r2SCAN meta-GGA run on Sc4Pt3Zn (space group P4/mmm, no. 123) finished: volume = 17.9 Å³ per atom
DFT (PBEsol) run on Pt2CuZn (space group Pmmm, no. 47) finished: volume = 13.6 Å³ per atom
SevenNet-0 (machine-learned potential) run on tetragonal SrSnO3 (space group I4/mcm), -3% biaxial strain in the (001) plane finished: volume = 13.2 Å³ per atom [measured: unstrained SrSnO3 (Pnma): volume 13.13 Å³/atom (diffraction)]
r2SCAN meta-GGA run on tin carbide (space group P63mc, no. 186), -1.6% axial strain in the [11-20] direction finished: volume = 15.9 Å³ per atom
DFT (PBEsol) run on MoPtAgAl (space group F-43m, no. 216) finished: volume = 15.4 Å³ per atom
DFT (PBEsol) run on copper nitride (space group Pm-3m, no. 221), biaxially strained by -1.6% in the (110) plane finished: volume = 13.2 Å³ per atom [measured: unstrained Cu3N (Pm-3m): volume 13.87 Å³/atom (diffraction)]
r2SCAN meta-GGA run on L12 UIn3 (remark: not the ground state) finished: volume = 25.1 Å³ per atom [measured: volume 24.35 Å³/atom (diffraction)]
DFT (PBEsol) run on YLuO3 (space group Pnma, no. 62), biaxially strained by +1.5% in the (100) plane finished: volume = 13.5 Å³ per atom